Crystal  Space group  Case  Method  Remark  Result  experiment
K3 Nb1 O8  I4̄2m  -  r2SCAN  -  calculated largest gap near EF 3.299 eV; calculated electronic gap between occupied and empty levels 3.299 eV  -
S4 Se4 Sn3 Ti1  P3m1  -  HSE06  -  calculated largest gap near EF 1.007 eV; calculated electronic gap between occupied and empty levels 1.007 eV  -
Ga1 In1 Se2  -  neutral V_Se defect (next to 1 Ga and 2 In) in a sheet, 48-atom cell  HSE03  -  calculated largest gap near EF 1.924 eV; calculated electronic gap between occupied and empty levels 1.924 eV  -
Mg2SiO4  Fd-3m  neutral Si vacancy, 28-atom cell  HSE06@PBE  -  calculated largest gap near EF 5.118 eV; calculated electronic gap between occupied and empty levels 5.118 eV  undoped Mg2SiO4 (Pnma): optical gap 8.4 eV (optical absorption and reflectivity)
Al1 Ga3 N4  P4̄3m  neutral Ga_Al defect, 32-atom cell  r2SCAN+D4  -  calculated largest gap near EF 2.448 eV; calculated electronic gap between occupied and empty levels 2.448 eV  Al0.25Ga0.75N (alloy): optical gap 4.2 eV (film, nanostructure, 10 K, approximate absorption edge, waveguide layer in GaN quantum dot heterostructure, photoluminescence excitation)
LiAuO  I4/mmm  Pb substituting for Li, 12.5% Pb  PBE  -  calculated largest gap near EF 0.876 eV; calculated electronic gap between occupied and empty levels 0.000 eV  -
Ge3Si3N8  Pm  -  RPBE+D3  -  calculated largest gap near EF 3.055 eV; calculated electronic gap between occupied and empty levels 3.055 eV  -
O2 Si1  Ima2  N_O defect (site 3 of 3), 4.17% N  PBEsol  -  calculated largest gap near EF 4.054 eV; calculated electronic gap between occupied and empty levels 0.771 eV  undoped O2 Si1 (quartz, P3121): band gap 9.0 eV (approximate)
ScInAl2O6  R3  Zn substituting for Al (site 1 of 2), 1 in 8  PBEsol  -  calculated largest gap near EF 3.253 eV; calculated electronic gap between occupied and empty levels 0.000 eV  -
BeZn3S3Se  P3m1  neutral Se-on-S antisite (site 2 of 3), 32-atom cell  mBJ  -  calculated largest gap near EF 3.343 eV; calculated electronic gap between occupied and empty levels 3.343 eV  -
Cd2SSe  P3m1  -  HSE06@PBE  -  calculated largest gap near EF 1.498 eV; calculated electronic gap between occupied and empty levels 1.498 eV  -
Bi1 S2 Tl1  R3̄m  neutral Sᵢ defect, under +1.5% of biaxial strain in the (0001) plane, 28-atom cell  HSE06@PBE  -  calculated largest gap near EF 1.027 eV; calculated electronic gap between occupied and empty levels 1.027 eV  undoped Bi1 S2 Tl1 (R-3m): band gap 0.4 eV
soda niter (NaNO₃)  -  Zn_Na defect, 1 in 8  r2SCAN  -  calculated largest gap near EF 3.196 eV; calculated electronic gap between occupied and empty levels 0.093 eV  -
S1 Se7 W4  -  Sb_W defect (next to 6 Se) in a sheet, 8.33% Sb  HSE06  doubtful  calculated largest gap near EF 0.454 eV; net spin magnetization integrated over the cell 1 μ_B; largest single-site spin moment (m_max) 0.111 μ_B  -
CuPt-ordered InAlP₂  R3m  -  PBE  -  calculated largest gap near EF 1.409 eV; calculated electronic gap between occupied and empty levels 1.409 eV  Al0.5In0.5P (alloy, F-43m): smallest direct gap 2.69 eV (film, 5 K)
Al3 Ga1 N4  P4̄3m  neutral V_N defect, 32-atom cell  PBEsol+D3(BJ)  -  calculated largest gap near EF 2.517 eV; calculated electronic gap between occupied and empty levels 0.000 eV  Al0.75Ga0.25N (alloy, wurtzite, P63mc): band gap 5.25 eV (film, 300 K, deep-UV photoluminescence)
HfC  P63mc  neutral C vacancy (site 2 of 2), 32-atom cell  B3LYP  doubtful: the moment doesn't fit the electron count, so bands are partly filled on this k-mesh  calculated largest gap near EF 1.298 eV; calculated electronic gap between occupied and empty levels 0.000 eV; net spin magnetization integrated over the cell 0.502 μ_B; largest single-site spin moment (m_max) 0.047 μ_B  -
Al6 As4 P1 Sb1  C222  -  r2SCAN+D3(BJ)  -  calculated largest gap near EF 1.530 eV; calculated electronic gap between occupied and empty levels 1.530 eV  -
Al1 As2 Ga3 P2  P1  -  HSE06  -  calculated largest gap near EF 2.089 eV; calculated electronic gap between occupied and empty levels 2.089 eV  -
Al1 Ga1 N2  P3m1  C_N defect (next to 1 Al and 3 Ga), under -2% of biaxial strain in the (0001) plane, 1 in 18  PBE+D3(BJ)  doubtful: the moment doesn't fit the electron count, so bands are partly filled on this k-mesh  calculated largest gap near EF 2.604 eV; calculated electronic gap between occupied and empty levels 0.000 eV  -
B2 N1 P1  P4̄m2  -  B3LYP  -  calculated largest gap near EF 2.187 eV; calculated electronic gap between occupied and empty levels 2.187 eV  -
Ag1 K1 Te1  P4/nmm  neutral Te_Ag defect, 24-atom cell  LDA  -  calculated largest gap near EF 0.493 eV; calculated electronic gap between occupied and empty levels 0.000 eV  -
rutile GeO2  P42/mnm  F substituting for O, under -2% of biaxial strain in the (001) plane, 1 in 16  PBEsol  -  calculated largest gap near EF 1.290 eV; calculated electronic gap between occupied and empty levels 0.000 eV  undoped GeO2 (rutile, P42/mnm): band gap 4.68 eV
Br8 Hf1 Zr1  P2  Te_Br defect (site 2 of 4), 1 in 32  PBE0@PBE  doubtful  calculated largest gap near EF 1.870 eV  -